Calculated properties

SevenNet-0 (machine-learned potential) predicts that Ga₄GeBi₂Se in No. 121 (remark: without LO-TO splitting) has a highest-frequency Γ mode without LO–TO splitting of 209 cm^-1.
PBEsol predicts that ZrTaC in No. 12 (remark: without LO-TO splitting) has a highest-frequency Γ mode without LO–TO splitting of 652 cm^-1.
SevenNet-0 (machine-learned potential) predicts that rocksalt lead(II) telluride (remark: without LO-TO splitting) has a highest-frequency Γ mode without LO–TO splitting of 49 cm^-1. Experimentally, it has a highest zone-centre phonon of 25.81 cm⁻¹ (rocksalt, single crystal, 100 K, inelastic neutron scattering).
HSE06 predicts that ZnO (zinc(II) oxide) in No. 216 (+2.4% uniaxial strain along [001]) (remark: without LO-TO splitting) has a highest-frequency Γ mode without LO–TO splitting of 395 cm^-1. Experimentally, ZnO (P63mc) has a highest zone-centre phonon of 552 cm⁻¹ (the silent B1 mode, at 10 K, by inelastic neutron scattering, on a single crystal).
PBEsol gives HfZrTi₂N₂ in No. 6 (remark: without LO-TO splitting) a highest-frequency Γ mode without LO–TO splitting of 595 cm^-1.
PET-OMAD-S (machine-learned potential) predicts that KLiZnO₂ in No. 156 (remark: without LO-TO splitting) has a highest-frequency Γ mode without LO–TO splitting of 548 cm^-1.
PET-OMAD-S (machine-learned potential) predicts that CsSrBiBr₆ in No. 149 (remark: without LO-TO splitting) has a highest-frequency Γ mode without LO–TO splitting of 159 cm^-1.
PBEsol predicts that GaAlInB₂N₅ in No. 8 (-0.8% biaxial strain in the (001) plane) (remark: without LO-TO splitting) has a highest-frequency Γ mode without LO–TO splitting of 1002 cm^-1.